When ordered Sn$_{0.75}$Si$_{0.25}$O$_2$ in Cmmm, No. 65 is calculated with rigid-ion Morse (force field), the volume per atom is 11.0 Å³/atom.
When V$_2$O$_2$Se in I4/mmm, No. 139 is calculated with DFT (PBEsol), the volume per atom is 12.2 Å³/atom.
We ran PBE+D3(BJ) on SiSe2 in Ibam (+1.5% biaxial strain in the (100) plane) and found that its longest Si bond length in the first coordination shell is 2.302 Å and its strain component in the direction normal to (100) is -0.848 %.
We ran DFT (PBE) on ordered Sn$_{0.75}$Si$_{0.25}$ in P3m1, No. 156 (remark: without LO-TO splitting) and found that its highest phonon wavenumber at q = 0 (without LO–TO splitting) is 312 1/cm.
We ran DFT (PBEsol) on B3 AlP (+1% biaxial strain parallel to (111)) and found that its ε$_s$ is 10.6. In experiments on unstrained AlP (F-43m), the static permittivity is 9.8 (300 K).
We ran DFT (r2SCAN) on ordered Mg$_{0.75}$Cd$_{0.125}$Zn$_{0.125}$S in Cmmm, No. 65 and found that its effective mass of electrons is 0.34 m_0.
When Tl2Al2SSe3 in P3m1 is calculated with hybrid DFT (HSE06), the calculated E$_{gap}$ is 1.43 eV.
We ran DFT (PBE) on YAlO3 in R-3c and found that its ΔH$_f$ is -3.31 eV atom⁻¹. Experiment gives YAlO3 (perovskite, Pnma) a formation enthalpy of -1813.4 kJ/mol, or -3.7589 eV/atom (298 K).
We ran PBE+U on Na$_6$VO$_5$ in Cmcm, No. 63 and found that its ΔH$_f$ is -1.83 eV atom⁻¹.
When Ga$_2$BP$_3$ in Imm2, No. 44 is calculated with DFT (PBEsol) (remark: doubtful), the mean clamped-ion dielectric constant is 10.86 and the isotropically averaged refractive index n(λ → ∞) is 3.295.
We ran hybrid DFT (HSE06) on a two-dimensional (2D) nanosheet of TiBr$_3$ and found that its maximum site-projected spin moment is 0.923 μB.
When ordered Cd$_{0.75}$Mg$_{0.25}$S$_{0.5}$Se$_{0.5}$ in Cmm2, No. 35 is calculated with DFT (PBEsol), the density is 4.678 g/cc, the nearest-neighbor distance averaged over all atoms is 2.515 Å, the lattice parameter a is 8.367 Å, the lattice parameter b is 8.373 Å, the cell parameter along the c axis is 5.914 Å and the mean distance d$_{avg}$ of the 4 nearest atoms from the Mg site is 2.511 Å.
We ran DFT (r2SCAN) on Zr$_3$Cu in Pm$\bar{3}$m, No. 221 (-1.5% strain applied along the [111] axis) and found that its lattice parameter a is 4.298 Å, its density is 7.054 g/cc, its nearest-neighbor distance averaged over all atoms is 3.018 Å, its shortest Cu–neighbor distance in the first coordination shell is 3.018 Å, its longest Cu bond length in the first coordination shell is 3.061 Å and its average strain perpendicular to the loading direction is 0.612 %.
When K2NaBiF6 in P4/mmm is calculated with PBE+D4, the volume per atom is 19.6 Å³/atom.
When C$_5$Si$_7$ in P3m1, No. 156 (4.5 GPa) is calculated with PBE+D3(BJ) (remark: doubtful: the k-mesh, or the interpolation on it, may be too coarse), the DOS within ~0.4 eV of E$_F$ is 0.208 states/eV per atom.
When fluorite-type NiSi$_2$ is calculated with GFN1-xTB (tight binding), the lowest zone-center optical phonon frequency (negative if imaginary) is 175.4 1/cm.
We ran PW91 on cubic spinel AgIn$_5$S$_8$ in F$\bar{4}$3m, No. 216 (+2% biaxial strain parallel to (001)) (remark: doubtful) and found that its DOS within ~0.4 eV of E$_F$ is 0.051 states/eV per atom.
When ordered Ge$_{0.2}$Si$_{0.8}$ in R$\bar{3}$m, No. 166 (-0.75% strain applied along the [1$\bar{1}$00] axis) is calculated with GFN1-xTB (tight binding), the volume per atom is 22.3 Å³/atom.
We ran PET-OMat-S (machine-learned potential) on Sn6SSe5 in C2/m and found that its volume per atom is 27.3 Å³/atom.
We ran DFT (PBEsol) on 4H diamond (C) in P6$_3$/mmc, No. 194 and found that its calculated E$_{gap}$ is 4.42 eV. In the lab, C (diamond, Fd-3m) shows a band gap of 5.5 eV (300 K).
We ran DFT (PBEsol) on SiC$_7$ in P$\bar{4}$3m, No. 215 and found that its volume per atom is 6.8 Å³/atom.
When α-Sr$_2$CrO$_4$ in I4/mmm, No. 139 (6 GPa) is calculated with SevenNet-0 (machine-learned potential), the volume per atom is 12.8 Å³/atom. In experiments on Sr2CrO4 (Pna21) at ambient pressure, the volume is 14.80 Å³/atom (diffraction).
We ran HSE06@PBE on chalcopyrite LiInTe$_2$ and found that its calculated E$_{gap}$ is 2.14 eV. Experimentally, it has a band gap of 1.46 eV (chalcopyrite).
We ran DFT (PBE) on Zr$_3$Sc in Pm$\bar{3}$m, No. 221 (under +1.12% shear between [110] and [001]) and found that its calculated E$_{gap}$ is 0.00 eV.
When ZrSiCSn in Pmn2$_1$, No. 31 is calculated with DFT (LDA) (remark: doubtful: it includes the strain energy of another functional's geometry), the ΔH$_f$ is 0.05 eV atom⁻¹.
We ran DFT (PBEsol) on cubic perovskite LaScO3 in Pm-3m and found that its ΔH$_f$ is -3.41 eV atom⁻¹.
We ran DFT (PBEsol) on Ga in Cmce, No. 64 (-1.5% biaxial strain parallel to (001)) and found that its DOS within ~0.2 eV of E$_F$ is 0.197 states/eV per atom, its E(ε) − E(0) is 3.291 meV atom⁻¹ and its average of the two in-plane principal stresses (tension taken as positive) is -1.884 GPa.
When Rb2GeS3 in C2/m (+1% biaxial strain in the (100) plane) is calculated with DFT (PBE), the volume per atom is 32.8 Å³/atom. Measurements on unstrained Rb2GeS3 (C2/m) find a volume of 30.40 Å³/atom (296 K, diffraction).
When B1 TiC (+1.5% biaxial strain parallel to (001)) is calculated with DFT (PBE), the volume per atom is 10.4 Å³/atom. Measurements on unstrained TiC (Fm-3m) find a volume of 10.13 Å³/atom (diffraction).
When NaGdO$_2$ in I4$_1$/amd, No. 141 (+3% biaxial strain parallel to (001)) is calculated with DFT (r2SCAN), the maximum site-projected spin moment is 6.861 μB.
We ran DFT (PBEsol) on LiAuO$_2$ in C2/c, No. 15 and found that its effective mass of electrons is 0.94 m_0.
When ZnSnO$_3$ in R3c, No. 161 (-0.75% strain applied along the [0001] axis) is calculated with PET-OMAD-S (machine-learned potential), the volume per atom is 11.2 Å³/atom.